According to r²SCAN, CsRb$_{2}$InBr$_{4}$ (P2/m) ([010] axis strained uniaxially by +2.4%) has a ⟨ε$_{∞}$⟩ of 2.892 and a directionally averaged long-wavelength refractive index of 1.701.

At the DD-r²SCANH level, LiAg2SbS4 (I-4) shows a calculated lowest direct band-gap energy E$_{dir}$ of 2.307 eV.

At the HISS level, InSc$_{2}$AlSb$_{4}$ (R3m) (at the lattice parameters of InGa$_{2}$AlSb$_{4}$) shows a calculated bandgap of 1.19 eV.

At the PET-OMat-S+D3(BJ) (machine-learned potential) level, Cd$_{2}$HgS$_{2}$Te (Imm2) (remark: without LO-TO splitting) shows a highest Γ-point phonon frequency of 272 cm-1.

At the GGA-PBEsol level, InGa$_{2}$AlP$_{4}$ (P3m1) shows a ΔH$_{f}$ of -0.37 eV atom⁻¹.

At the GGA-PBEsol level, Ba$_{2}$SrPbSe$_{4}$ (P2/m) shows a ΔH$_{f}$ of -1.68 eV atom⁻¹.

According to vdW-DF2, Ta$_{2}$V$_{3}$Ni (R$\bar{3}$m) has a volume of 15.3 Å³/atom.

At the r²SCAN level, In$_{3}$GaP$_{3}$As (Cm) (biaxial ε$_{∥}$ = +2.4%, (001) plane) (remark: without LO-TO splitting) shows a highest Γ-point phonon frequency of 332 cm-1.

According to BLYP, A15 trichromium silicide (biaxial ε$_{∥}$ = -2%, (111) plane) has a volume of 11.7 Å³/atom. Experiment gives unstrained Cr3Si (Pm-3n) a volume of 11.81 Å³/atom (diffraction).

According to PET-OMat-S (machine-learned potential), Li$_{2}$BeSiTe$_{4}$ (I$\bar{4}$) (at p = 6 GPa) has a volume of 24.1 Å³/atom.

At the PET-OMat-S+D3(BJ) (machine-learned potential) level, ZrTe$_{2}$S$_{6}$ (C2/m) (biaxial ε$_{∥}$ = -3%, (001) plane) shows a volume of 22.6 Å³/atom.

At the SevenNet-0 (machine-learned potential) level, magnesium metaphosphate (MgP$_{2}$O$_{6}$) (P$\bar{3}$1m) shows a G$_{VRH}$ of 96.08 GPa, an E$_{VRH}$ of 196.5 GPa, an elastic stiffness constant C$_{11}$ of 284.9 GPa, an elastic stiffness constant C$_{12}$ of 12.49 GPa, an elastic stiffness constant C$_{13}$ of -15.10 GPa and an elastic stiffness constant C$_{33}$ of 133.8 GPa.

At the vdW-DF2 level, NiAs-type BaO (P63/mmc) (+2% biaxial strain in the (10-10) plane) (remark: without LO-TO splitting) shows a highest Γ-point phonon frequency of 395 cm-1. Experimentally, unstrained BaO (Fm-3m) has a highest zone-centre phonon of 146 cm⁻¹ (infrared TO mode).

At the GGA-PBEsol level, strontium dioxide (SrO$_{2}$) (Cmcm) ([100] axis strained uniaxially by -3%) shows a static relative permittivity of 7.0.

At the GGA-PBEsol level, Cu2CdSiSe2Te2 (C2) shows a conduction-band effective mass of 0.06 mₑ.

According to GGA-PBEsol, Na$_{2}$La$_{4}$Ta$_{2}$S$_{11}$O (P1) (at p = 3 GPa) has a static relative permittivity of 26.9.

According to GGA-PBEsol, Pb5Se4Te (C2/m) has a volume of 29.3 Å³/atom.

At the HSE level, Cu2CoSnSe4 (I-42m) (remark: doubtful: it includes the strain energy of another functional's geometry) shows a ΔH$_{f}$ of -0.45 eV atom⁻¹.

According to PBEsol+DMFT, Mg$_{3}$IrNi$_{2}$In$_{3}$ (P$\bar{6}$2m) has a calculated bandgap of 0.00 eV.

At the GGA-PBEsol level, Nb$_{2}$CuCS$_{2}$ (P3m1) shows a phonon contribution to the basal-plane electrical resistivity at 300 K of 36.43 μΩ·cm, a phonon resistivity ρ$_{ph}$ parallel to c at T = 300 K of 184.9 μΩ·cm, an electron-phonon coupling constant λ of 0.540 and a 300 K electron mean free path of 3.858 nm.

According to HSE, Ag$_{2}$YGaSe$_{4}$ (I$\bar{4}$) has a lowest ω$_{opt}$(Γ) (< 0 if imaginary) of 27.74 cm-1.

According to r²SCANh, BaSrMgB$_{2}$S$_{6}$ (Cm) (biaxial ε$_{∥}$ = -2%, (100) plane) has a calculated bandgap of 2.55 eV.

At the HSE level, AlB$_{3}$AsSb$_{3}$ (Pmm2) shows a lowest ω$_{opt}$(Γ) (< 0 if imaginary) of 98.20 cm-1.

At the r²SCAN+SOC level, TaCrSiC$_{3}$ (P3m1) shows an average DOS within approximately ±0.2 eV of the Fermi level of 0.345 states/eV per atom, a maximum atom-resolved spin moment of 2.315 μB and a maximum absolute site-resolved orbital moment m$_{orb}$ of 0.006 μB.

According to WC, Sr$_{4}$Mg$_{2}$Sb$_{3}$As (Cm) has a conduction-band effective mass of 0.28 mₑ.

At the PET-OMat-S (machine-learned potential) level, Gd3RbTl2S6 (C2/m) shows a G$_{VRH}$ of 25.41 GPa, an E$_{VRH}$ of 63.68 GPa, a maximum phonon frequency at Γ (simulation cell) of 252.5 cm-1, a mixing energy relative to GdTlS$_{2}$ and GdRbS$_{2}$ in the R$\bar{3}$m structure of -2.388 meV/atom, a Voigt-Reuss-Hill Poisson ratio ν$_{VRH}$ of 0.253 and a polycrystalline longitudinal sound velocity of 3.630 km s⁻¹.

At the rVV10 level, Ge$_{2}$Bi$_{2}$Se$_{5}$ (R3m) shows a G$_{VRH}$ of 12.94 GPa, an E$_{VRH}$ of 34.55 GPa, an elastic stiffness constant C$_{11}$ of 68.08 GPa, an elastic stiffness constant C$_{12}$ of 29.00 GPa, an elastic stiffness constant C$_{13}$ of 21.51 GPa and an elastic stiffness constant C$_{33}$ of 43.38 GPa.

At the r²SCAN level, Ru$_{3}$NbN$_{4}$ (Pm$\bar{3}$m) (remark: doubtful) shows a maximum atom-resolved spin moment of 0.685 μB.

At the MGGAC level, Zr$_{2}$Ta$_{2}$CoIrSi$_{4}$ (C222) shows an average DOS within approximately ±0.4 eV of the Fermi level of 0.676 states/eV per atom, a spin polarization P close to the Fermi level of -0.47 % and a maximum atom-resolved spin moment of 1.482 μB.

At the HSE level, Al4CN2O (I-42m) (at 6 GPa) shows a calculated lowest direct band-gap energy E$_{dir}$ of 3.631 eV.

According to r²SCAN, Zn$_{3}$CoN (P4/mmm) ([001] axis strained uniaxially by +2%) has a lowest ω$_{opt}$(Γ) (< 0 if imaginary) of -103.6 cm-1.

At the r²SCAN level, CaHgBr$_{2}$ (R$\bar{3}$m) shows a directional harmonic mean hole mass ⟨1/m$_{h}$*⟩⁻¹ of 1.423 mₑ.